DFT results

Within r2SCAN, Sc2ZnSb (Amm2) is found to have a reflectance at 450 nm of 42 %, a reflectance at 550 nm of 40 %, a reflectance at 633 nm of 40 % and a reflectance at 650 nm of 40 %.
Within r2SCAN, Mg4RhIrSn2 (P-6m2) is found to have a density of states at the Fermi energy of 0.35 per eV per atom.
Within r2SCAN, EuRhIn (Pnma) is found to have a shear modulus of elasticity of 25.3 GPa, a Young's modulus E of 68.5 GPa, a Poisson's ratio σ of 0.35, a calculated density of 9.08 g/cm³, a K of 77.5 GPa and an A^U of 0.48.
Cu4Ag2Au5 (C2/m) was studied in r2SCAN, where its plasma frequency equals 7.73 eV, its root-mean-square Fermi velocity equals 11.4 ×10⁵ m/s, its interconnect figure of merit ρλ equals 9.59 ×10⁻¹⁶ Ω m², its minimum unscreened plasma frequency equals 7.41 eV, its maximum plasma frequency equals 8.00 eV and its resistivity scaling figure of merit ρλ for the best axis equals 8.91 ×10⁻¹⁶ Ω m².
Within r2SCAN+rVV10, SrY4Te6 (Cmcm) is found to have an avg. Bader vol. (Sr) of 20.5 Å3, an avg. Bader vol. (Y) of 16.9 Å3 and an avg. Bader vol. (Te) of 43.9 Å3.
VMn4Ga (C2/m) was studied in r2SCAN, where its density of states at the Fermi energy equals 0.47 per eV per atom.
Within HSE06, KBaAmO4 (I4mm) is found to have a computed direct band gap of 3.11 eV.
hexagonal niobium disilicide was studied in r2SCAN, where its second-order elastic constant C11 equals 367 GPa, its second-order elastic constant C12 equals 68.5 GPa, its second-order elastic constant C13 equals 81.9 GPa, its second-order elastic constant C33 equals 468 GPa and its second-order elastic constant C44 equals 144 GPa. Measurements on NbSi2 (P6422) find a C11 of 380.2 GPa (single crystal, resonant ultrasound spectroscopy), a C12 of 75.9 GPa (single crystal, resonant ultrasound spectroscopy), a C13 of 88.3 GPa (single crystal, resonant ultrasound spectroscopy), a C33 of 468 GPa (single crystal, resonant ultrasound spectroscopy) and a C44 of 145.3 GPa (single crystal, resonant ultrasound spectroscopy).
Within r2SCAN+rVV10, ScPSe2S2 (P-1) is found to have a distance between the nearest phosphorus and sulfur atoms of 2.02 Å, a distance between the nearest phosphorus and selenium atoms of 2.21 Å and a distance between the nearest scandium and sulfur atoms of 2.56 Å.
Within r2SCAN+rVV10, CsCuPuCl6 (C2) is found to have an E_form of -1.87 eV per atom.
Y6ZnIn (I4/mmm) was studied in r2SCAN, where its net magnetization equals 0.00 Bohr magnetons per atom.
BaPd2Sb2 (I4/mmm) was studied in r2SCAN+rVV10, where its absorptive part of the interband relative permittivity at 0.5 eV equals 31, its absorptive part of the interband relative permittivity at 0.75 eV equals 22, its absorptive part of the interband relative permittivity at 1 eV equals 16, its absorptive part of the interband relative permittivity at 1.25 eV equals 12, its absorptive part of the interband relative permittivity at 1.5 eV equals 13 and its absorptive part of the interband relative permittivity at 2 eV equals 10.
Within r2SCAN, Zr2Co2Au (P4/mbm) is found to have a number of electrons in occupied 4d states per Zr atom of 3.2, a centroid of the occupied Zr 4d PDOS (EF = 0) of -2.37 eV, a number of electrons in occupied 3d states per Co atom of 7.8, a centroid of the occupied Co 3d PDOS (EF = 0) of -2.20 eV, a number of electrons in occupied 5d states per Au atom of 9.5 and a centroid of the occupied Au 5d PDOS (EF = 0) of -5.12 eV.
Ba2FeO3F (P4/nmm) was studied in r2SCAN+U, where its second-order elastic constant C11 equals 156 GPa, its second-order elastic constant C12 equals 88.4 GPa, its second-order elastic constant C13 equals 57.5 GPa, its second-order elastic constant C33 equals 134 GPa, its second-order elastic constant C44 equals 33.7 GPa and its second-order elastic constant C66 equals 78.1 GPa.
Within r2SCAN+U+rVV10 shifted to the HSE06 gap, Fr2MnCl5 (I4mm) is found to have an ordinary refractive index at 589 nm of 1.98 and a refractive index for 589 nm light polarised parallel to the c-axis of 1.77.
CdCr4Se8 (F-43m) was studied in r2SCAN, where its ⟨q_Bader⟩(Cd) equals 0.78 e, its ⟨q_Bader⟩(Cr) equals 1.24 e and its ⟨q_Bader⟩(Se) equals -0.72 e.